Calculated properties

Nb2W2S5TeSe2 [Pm]; GFN1-xTB (tight binding) (remark: doubtful: it relaxed to a cell whose proportions differ from the given one's by over 8%); DOS within ~0.4 eV of E_F 0.459 states/eV per atom; polycrystalline shear modulus in the Voigt-Reuss-Hill approximation 36.25 GPa; VRH Young's modulus 92.00 GPa; highest Γ-point phonon frequency of the simulation cell 425.3 cm-1; VRH Poisson's ratio 0.269
CaSb2 [P21/m], neutral v(Sb) (8-fold site), 24-atom cell; DFT-PBEsol; mean outward NN displacement Δr around the defect 0.010 Å; largest displacement magnitude among host-lattice atoms 0.156 Å
CoCuAl2 (110) surface [P4/mmm], 12.2 Å film; vdW-DF-cx; total magnetic moment per atom 0.09 Bohr magnetons per atom
KF (001) surface [Fm-3m], 10.8 Å film; DFT-r2SCAN; E_vac − E_VBM 6.35 eV [expt.: KF (Fm-3m): ionisation energy = 10.44 eV (photoelectric threshold)]
B19 MoIr [Pmma]; PET-MAD-S 1.6 (machine-learned potential); atomic volume 14.8 Å3/atom [expt.: volume = 14.64 Å³/atom (diffraction)]
GaAl5Sb6 [P3m1], Si(Al) (site 1 of 5), 1 in 15; DFT-r2SCAN; computed maximum bandgap in the neighbourhood of the Fermi energy 0.741 eV; computed E_LUMO − E_HOMO 0.000 eV
ZrCoBi [F-43m], neutral Bi-on-Zr antisite, 48-atom cell; DFT-PBE; mean outward NN displacement Δr around the defect 0.040 Å; largest displacement magnitude among host-lattice atoms 0.065 Å
HfTaC2 (110) surface [P4/mmm], 4.5 Å film; DFT-PBEsol; ⟨d_NN⟩ 2.191 Å; film thickness (nucleus to nucleus) 2.291 Å; minimum interatomic distance 2.131 Å
ZrN [I4/mmm], Hf(Zr), under +3% of biaxial strain in the (001) plane, 1 in 16; DFT-PBE (remark: doubtful); energy of substitution 0.04 eV
GeSi2C2Sn [Imm2], (100) surface, 9.3 Å film; DFT-PBEsol; ⟨d_NN⟩ 2.009 Å; film thickness (nucleus to nucleus) 8.127 Å; minimum interatomic distance 1.763 Å
Li2TiF6 [P42/mnm], (001) surface, 8.9 Å film; DFT-PBEsol; E_vac − E_VBM 8.39 eV
rutile VO2 (001) surface, 7.1 Å film; PET-OMat-S (machine-learned potential); specific surface energy 1.51 J/m^2
WMoSe4 [P-6m2], neutral Se vacancy (next to 3 W), 24-atom cell; HSE06@PBE; computed maximum bandgap in the neighbourhood of the Fermi energy 1.083 eV; computed E_LUMO − E_HOMO 1.083 eV [expt.: Mo0.5W0.5Se2 (monolayer, P63/mmc): optical gap = 1.65 eV (monolayer, 12 K, photoluminescence)]
AgAl [P-3m1]; DFT-PBE; unit-cell edge length a 2.955 Å; c 9.039 Å; mass per unit volume 6.550 g/cm3; ⟨d_NN⟩ 2.774 Å; minimum interatomic distance 2.774 Å
Zr3CN [R3c]; r2SCAN+D3(BJ)-ATM; DOS within ~0.4 eV of E_F 0.584 states/eV per atom
LiMn2InTe4 [I-42m], neutral v(Mn), 32-atom cell; BLYP; net spin magnetization integrated over the cell 2.998 μB; max. atomic spin moment m_s 4.093 μB